First-principles data

* (110)-oriented intermetallic MgSc$_2$Fe surface (P4/mmm), 4.4-Å-thick slab: HSEsol (remark: doubtful: it includes the strain energy of another functional's geometry) surface energy per unit area 1.12 J/m²
* Hg4MgSe4Te (Imm2): r2SCAN volume 30.3 A^3/atom
* zirconium iron aluminum silicide (Zr$_3$FeAl$_3$Si$_2$) (P$\bar{6}$2m), (10$\bar{1}$0) face, 22.8-Å-thick slab: HSE06 E$_{vac}$ − E$_F$ 3.59 eV
* CHf$_4$NZr$_4$ (C2/m): PBEsol bulk modulus B 129 GPa
* ClH$_2$La (C2/m): rev-vdW-DF2 volume 17.1 A^3/atom
* CCdN$_2$ (R$\bar{3}$m): HSE06 cell length a 3.570 Å, lattice constant c 14.49 Å, crystal density 4.748 g cm⁻³, average distance from each atom to its closest neighbor 1.513 Å, minimum nearest-neighbour distance 1.223 Å [experiment: a = 3.532, c = 14.555 Å (diffraction)]
* (100)-oriented Hg$_5$S$_3$Se$_2$ surface (C2), 9.5-Å-thick slab: HISS+SOC calculated electronic band gap 2.20 eV
* MgZn3O4 (C2/m), Ni substituting for Zn (site 2 of 2), 8.33% Ni: r2SCAN cell spin magnetic moment 2 μB, maximum local spin moment 1.677 μB